Within DFT (PBE), Ag2ZnGeH8 (P3m1, no. 156) is found to have a volume of 15.1 Å³ per atom.
Ta6CN2 (P312, no. 149) (+1.6% biaxial strain in (10-10), no Poisson relaxation) was studied in r²SCAN+rVV10, where its electronic density of states near the Fermi level (within about 0.2 eV) equals 0.296 states/eV per atom.
A sheet of CaCl2 (+3% uniaxial strain in its plane, at right angles to a shortest lattice vector) was studied in DFT (PBEsol), where its calculated lowest direct bandgap equals 5.961 eV.
FeCdSb2S2 (Pm, no. 6) was studied in DFT-LDA, where its theoretical density equals 6.673 g/cc, its nearest-neighbor distance averaged over all atoms equals 2.382 Å, its a equals 5.209 Å, its lattice parameter b equals 3.697 Å, its cell parameter along the c axis equals 6.154 Å and its conventional unit cell angle β equals 92.09 degrees.
Within LDA (VWN), a 2D slab of ordered Sn0.5Ge0.5Te2 is found to have an electronic density of states near the Fermi level (within about 0.2 eV) of 0.689 states/eV per atom.
Within HSE06@PBE, PbMgSSe (P3m1, no. 156) (under 2 GPa) is found to have a calculated E_gap of 1.66 eV.
Within rVV10, ReLi2Cl6 (R-3, no. 148) (remark: not the ground state) is found to have a harmonic average of the effective mass of holes over crystal directions of 2.131 m0, a shear modulus (VRH average) of 11.52 GPa, a VRH Young's modulus of 29.94 GPa, a single-crystal elastic constant C11 of 36.35 GPa, a single-crystal elastic constant C12 of 16.24 GPa and a single-crystal elastic constant C13 of 17.07 GPa.
Within DFT (PBE), ZrSiC2 (P63mc, no. 186) is found to have a lowest zone-center optical phonon frequency (negative if imaginary) of 15.34 cm-1.
A 2D slab of tantalum diselenide (TaSe2) was studied in r2SCAN meta-GGA, where its electronic density of states near the Fermi level (within about 0.2 eV) equals 0.782 states/eV per atom.
Within DFT (PBEsol), a sheet of MgHgBr4 is found to have an E_vac − E_CBM of 4.80 eV.
Within DFT (PBEsol), a 2D slab of SnSSe (remark: doubtful) is found to have an E_vac − E_CBM of 5.39 eV.
NiCu9 (P-6m2, no. 187) (under uniaxial strain of -2% in the [11-20] direction) was studied in DFT (PBEsol), where its mean transverse strain ε_trans equals 0.581 %.
Within MACE-MPA-0+D3(BJ) (machine-learned potential), PbSiCl6 (C2, no. 5) (under uniaxial strain of -2.4% in the [100] direction) is found to have an energy difference ΔE with respect to the unstrained lattice of 0.631 meV/atom and a stress along the uniaxial loading direction (positive for tension) of -0.302 GPa.
PtIn2 (Fm-3m, no. 225) was studied in PET-MAD-S 1.6 (machine-learned potential), where its shear modulus (VRH average) equals 22.02 GPa, its VRH Young's modulus equals 60.99 GPa, its single-crystal elastic constant C11 equals 119.1 GPa, its single-crystal elastic constant C12 equals 72.96 GPa, its single-crystal elastic constant C44 equals 21.35 GPa and its Poisson's ratio from the Hill-averaged bulk and shear moduli equals 0.385.
Within DFT (PBE), Pr8MnFe3 (P63mc, no. 186) is found to have an a of 10.20 Å and a cell parameter along the c axis of 7.203 Å.
AgHgSbS3 (Cc, no. 9) was studied in DFT-LDA, where its formation enthalpy equals -0.25 eV/atom.
Within vdW-DF, ScCu3Se3 (R-3, no. 148) (under 15 GPa) is found to have a harmonic average of the effective mass of holes over crystal directions of 0.304 m0.
Mo3Fe3SnGe (Pm, no. 6) was studied in r2SCAN meta-GGA, where its electronic density of states near the Fermi level (within about 0.2 eV) equals 0.554 states/eV per atom, its spin polarisation near the Fermi level equals 1.19 % and its maximum local spin moment equals 2.669 μB.
wurtzite boron phosphide (P63mc, no. 186) (under uniaxial strain of -1.5% in the [11-20] direction) was studied in DFT (PBE), where its a equals 3.191 Å, its cell parameter along the c axis equals 5.307 Å, its theoretical density equals 2.991 g/cc, its nearest-neighbor distance averaged over all atoms equals 1.949 Å, its minimum distance from B to its nearest neighbors equals 1.949 Å and its distance from boron to the furthest atom in its first coordination sphere equals 1.983 Å. Measurements on unstrained BP (sphalerite, F-43m) find a density of 2.9 g/cm³ (low-temperature form).
Within r²SCAN+rVV10, SnPtS4 (P-3m1, no. 164) (biaxial ε_∥ = +2%, (0001) plane) is found to have an effective mass of electrons of 0.44 m0.
Within DFT (PBE), LaB6 (Pm-3m) (remark: without LO-TO splitting) is found to have a highest phonon wavenumber at q = 0 (without LO–TO splitting) of 1257 cm-1. Measurements on LaB6 (Pm-3m) find a highest zone-centre phonon of 1242 cm⁻¹ (A1g mode, Raman).
LaNiGa2 (Cmmm, no. 65) (under uniaxial strain of +3.6% in the [010] direction) was studied in DFT (PBE), where its a equals 4.237 Å, its lattice parameter b equals 18.36 Å, its cell parameter along the c axis equals 4.199 Å, its theoretical density equals 6.851 g/cc, its nearest-neighbor distance averaged over all atoms equals 2.679 Å and its minimum distance from Ga to its nearest neighbors equals 2.489 Å.
Within DFT-LDA, 6H-silicon carbide (P63mc, no. 186) (initial structure: P63mc) is found to have a transverse elastic wave velocity in the polycrystal of 7.665 km s⁻¹ and an elastic-constant Debye temperature T_D of 1158 K. Experimentally, it has a Debye temperature of 1200 K (6H, 300 K). Experimentally, SiC (phase not stated) has a transverse speed of sound of 7.57 km/s (typical polycrystalline ceramic, density 3.16 g/cm3).
ordered TiSe0.5S0.5 (Imm2, no. 44) (biaxial ε_∥ = +1.5%, (100) plane) was studied in r²SCAN+SOC (remark: doubtful), where its electronic density of states near the Fermi level (within about 0.2 eV) equals 0.168 states/eV per atom.
A 2D slab of Mo4SSeTe6 (ε_biax = +1.5% in plane) was studied in r2SCAN meta-GGA, where its electronic density of states near the Fermi level (within about 0.2 eV) equals 0.276 states/eV per atom.
sodium oxide (Na2O) (Pn-3m, no. 224) was studied in DFT (PBE), where its volume equals 21.5 Å³ per atom. When Na2O (Fm-3m) is measured, the volume is 14.25 Å³/atom (diffraction).
Within PET-OMAD-S (machine-learned potential), Ta2HfW2C5 (C2/m, no. 12) is found to have a bulk modulus of 301 GPa.
AlNb (P4/mmm, no. 123) (constrained to the AlMn lattice) was studied in DFT-LDA, where its electronic density of states near the Fermi level (within about 0.2 eV) equals 0.540 states/eV per atom.
In2Al5AsSb4P2 (Cm, no. 8) was studied in HSE06+D3(BJ)-ATM, where its calculated lowest direct bandgap equals 1.302 eV.
RbSnF3 (Pm-3m, no. 221) was studied in DFT (PBE) (remark: without LO-TO splitting), where its highest phonon wavenumber at q = 0 (without LO–TO splitting) equals 113 cm-1.
Within DFT (PBE), ordered Sn0.5Ge0.5O2 (Cmmm, no. 65) (uniaxially strained by +3% along [001], zero transverse strain) is found to have a lowest zone-center optical phonon frequency (negative if imaginary) of 93.95 cm-1.
lead scandium niobate (Pb2ScNbO6) (P4/mmm, no. 123) was studied in r2SCAN meta-GGA (remark: doubtful: it includes the strain energy of another functional's geometry), where its formation enthalpy equals -2.51 eV/atom.